Na2CuPS4 in I-4 / DFT (PBEsol) / static dielectric constant 14.3
PbInFeF6 in P3m1 / DFT (PBEsol) / hole effective mass m_h* harmonically averaged over directions 2.043 m_e / maximum site-projected spin moment 3.940 μ_B
ordered In0.75Al0.25Sb0.25P0.25As0.5 in Cm / r2SCAN meta-GGA (remark: without LO-TO splitting) / maximum zone-center phonon frequency (no LO-TO splitting) 362 cm-1
lutetium orthotantalate in Cmc2_1, lattice parameters set to LaTaO4 values / HSE06 hybrid DFT / calculated band-gap energy 5.03 eV
In3BN2As2 in Cm / HSE06 hybrid DFT / density of electronic states g(E) within roughly 0.2 eV on either side of the Fermi level 0.051 states/eV per atom
MgGaAlSeS2Te in P1, (001)-plane biaxial strain: -0.8% / DFT-LDA / ΔE vs. the undeformed cell 0.471 meV atom⁻¹ / avg. in-plane stress (+ = tension) -0.382 GPa
CaGa2P2O7 in R32 / OFR2 / atomic volume 14.6 A^3/atom
wurtzite ZnO in P63mc, +3% shear strain between [0001] and [11-20] / DFT (PBEsol) / ΔE vs. the undeformed cell 1.213 meV atom⁻¹ / shearing stress (τ) 1.089 GPa
Cu2HgPbS4 in I-42m, +2% (001) biaxial strain, out-of-plane dimension fixed / DFT (PBEsol) / minimum optical phonon frequency ω_min at the Γ point (imaginary modes negative) 49.05 cm-1
SnZnS2 in R3m, (0001)-plane biaxial strain: +0.75% / rev-vdW-DF2 / ΔE vs. the undeformed cell 0.896 meV atom⁻¹ / avg. in-plane stress (+ = tension) 0.793 GPa
Hf5BN4 in I4/m, under 6 GPa pressure / optB88-vdW / density of electronic states g(E) within roughly 0.2 eV on either side of the Fermi level 0.251 states/eV per atom
ordered AlTe0.5S0.5 in C2/m / PET-MAD-S 1.6+D3(BJ) (machine-learned potential) / polycrystalline shear modulus in the Voigt-Reuss-Hill approximation 16.85 GPa / Hill Young's modulus E_H 42.61 GPa / frequency of the highest optical mode at Γ in the computed cell 438.5 cm-1 / energy relative to the composition-weighted average of AlTe and AlS in their P-3m1 forms 46.36 meV atom⁻¹ / ν_VRH 0.264
SrCaMgPAs in Cmc2_1, under 1 GPa pressure / HSE06 hybrid DFT / minimum optical phonon frequency ω_min at the Γ point (imaginary modes negative) 83.28 cm-1
Sc6WO12 in R-3, +5.4% shear strain between [1-100] and [0001] / HSE06 hybrid DFT / mean nearest-neighbour (NN) spacing 1.988 Å / min. O–1NN distance 1.894 Å / largest O–ligand distance in the first coordination shell 2.234 Å
TaMoCN in Pmn2_1, lattice parameters set to TaNbCN values / PBEsol+DMFT / largest paramagnetic-state d-shell local moment at long times 0.073 μ_B / largest instantaneous d-shell magnetic moment 1.724 μ_B / quasiparticle mass enhancement factor m*/m_b 1.049
CdPbSe2 in P4/mmm / PBEsol+SOC / calculated band-gap energy 0.00 eV
rock-salt SnSe in Fm-3m, -3% uniaxial strain along [111] / HSE06 hybrid DFT / atomic volume 26.8 A^3/atom; vs lab value: unstrained SnSe (Fm-3m): volume 27.27 Å³/atom (diffraction)
CaMnSe2O8 in C2/m / DFT (PBEsol) (remark: doubtful) / hole effective mass m_h* harmonically averaged over directions 3.248 m_e
LaNiSb in P63/mmc / PET-OMat-S (machine-learned potential) / atomic volume 23.8 A^3/atom
L12 Ni3Sn in Pm-3m, +1.6% uniaxial deformation along [001] / r2SCAN meta-GGA / minimum optical phonon frequency ω_min at the Γ point (imaginary modes negative) 140.2 cm-1
Ag2Sb in Fm-3m / r2SCAN meta-GGA / heat of formation 0.11 eV per atom
WSnS2Se2 in P-6m2 / r2SCAN+D3(BJ) (remark: without LO-TO splitting) / maximum zone-center phonon frequency (no LO-TO splitting) 404 cm-1
MgBeSi2As4 in I-4 / HISS / effective mass of electrons 0.34 m_e
Ta6C5 in C2/m, +2% (001) biaxial strain, out-of-plane dimension fixed / BEEF-vdW / density of electronic states g(E) within roughly 0.4 eV on either side of the Fermi level 0.341 states/eV per atom / ΔE vs. the undeformed cell 18.02 meV atom⁻¹ / avg. in-plane stress (+ = tension) 11.44 GPa
ordered In0.25Ga0.75P0.25As0.75 in P3m1 / MS-B86bl / calculated lowest direct band-gap energy E_dir 0.258 eV
B8 magnesium telluride, (11-20)-plane biaxial strain: -3% / DFT (PBEsol) (remark: without LO-TO splitting) / maximum zone-center phonon frequency (no LO-TO splitting) 323 cm-1
MgNiPtZn in F-43m / MACE-MPA-0 (machine-learned potential) / atomic volume 14.2 A^3/atom
TiFeMo in Imma / PET-OMat-S (machine-learned potential) (remark: without LO-TO splitting) / maximum zone-center phonon frequency (no LO-TO splitting) 351 cm-1
B2 CoGa, under 3 GPa pressure / DFT (PBEsol) / density of electronic states g(E) within roughly 0.2 eV on either side of the Fermi level 0.691 states/eV per atom / mean Fermi speed 2.707 10⁵ m/s / polycrystalline shear modulus in the Voigt-Reuss-Hill approximation 79.81 GPa / Hill Young's modulus E_H 213.2 GPa / elastic stiffness c11 266.8 GPa / elastic stiffness c12 191.0 GPa
zinc hexafluorostannate in P312 / r2SCAN+D3(BJ) (remark: without LO-TO splitting) / maximum zone-center phonon frequency (no LO-TO splitting) 607 cm-1
ordered Zr0.75Ti0.25O2 in P-43m, (001)-plane biaxial strain: -0.8% / AM05 / atomic volume 10.7 A^3/atom
CaFeOTe in P2_1/m / r2SCAN+rVV10 / magnetization M 0.00 μ_B/atom